First-principles data

## half-Heusler BiRhHf
DFT-PBEsol results
theoretical energy band gap: 0.3 eV

## karelianite (V2O3), uniaxially strained by +1.6% along [0001]
DFT-PBEsol results
theoretical energy band gap: 0.0 eV
experimental value: unstrained V2O3 (monoclinic, antiferromagnetic insulator, C2/c): band gap = 0.75 eV (single crystal, optical conductivity)

## stannite SnHgCu2Se4 (I-42m), uniaxial strain ∥ [110]: +1.5%, transverse dimensions constant
DFT-r2SCAN results
theoretical energy band gap: 0.0 eV
experimental value: unstrained SnHgCu2Se4 (tetragonal, I-42m): band gap = 0.17 eV

## LaNaTe2 (P-3m1)
HSE12 results
theoretical energy band gap: 2.3 eV

## Sc2InYTe2 (P4mm), (001) biaxial strain, ε = +1.6%
HISS+SOC results
theoretical energy band gap: 0.0 eV

## Zn4As2IBr (I-4), biaxially strained by +1.6% in the (100) plane, cell otherwise fixed
TASK results
theoretical energy band gap: 2.6 eV

## Se5S3 (P1), under 2 GPa
M05-2X results
theoretical energy band gap: 4.8 eV

## CaAt2 (P-3m1)
DD-RSH-CAM results
theoretical energy band gap: 4.6 eV

## monoclinic Ag2CO3, (010) biaxial strain, ε = -1.5%
DFT-PBEsol results
theoretical energy band gap: 0.4 eV
experimental value: Ag2CO3 (P21/m): optical gap = 2.36 eV (from a Tauc plot for an indirect gap, at an unstated temperature, by diffuse reflectance, on a powder)

## CdPb3Te2S2 (Pmmm)
AM05 results
theoretical energy band gap: 0.0 eV

## tetragonal Cr2B
LAK results
theoretical energy band gap: 0.0 eV
experimental value: band gap = 0 eV (tetragonal, metallic, no gap)

## NaInAs2O7 (C2)
DD-RSH-CAM results
theoretical energy band gap: 6.9 eV

## RuW2Ta3 (Cmm2)
DFT-HSE06 results
theoretical energy band gap: 0.0 eV

## ZnPbRb2F6 (Fm-3m)
DD-RSH-CAM results
theoretical energy band gap: 7.8 eV

## CuPd2Mg (Fm-3m)
DFT (LDA) results
theoretical energy band gap: 0.0 eV

## Zn4S3Se (P-4m2), under 16 GPa
DD-r²SCANH results
theoretical energy band gap: 4.1 eV

## GaInO3 (R3c), (0001) biaxial strain, ε = -0.75%
DFT (LDA) results
theoretical energy band gap: 1.7 eV
experimental value: unstrained GaInO3 (β-Ga2O3 type, C2/m): band gap = 3.3 eV (approximate)

## VZr2N (Immm)
DFT-r2SCAN results
theoretical energy band gap: 0.0 eV

## Zr4N3 (Cmmm)
DFT-HSE06 results
theoretical energy band gap: 0.0 eV

## InCd2LiSe2S2 (Fmm2)
DFT-HSE06 results
theoretical energy band gap: 2.3 eV

## SnZrS2Se2 (C2/m)
DFT-HSE06 results
theoretical energy band gap: 0.7 eV

## SnHgAgCuS4 (I-4), (001) biaxial strain, ε = +0.75%
revTPSS results
theoretical energy band gap: 0.0 eV

## Hf4AsN2S (P-6m2)
HISS results
theoretical energy band gap: 0.0 eV

## W4S5Se3 (P3m1)
HSE06+D3(BJ) results
theoretical energy band gap: 1.1 eV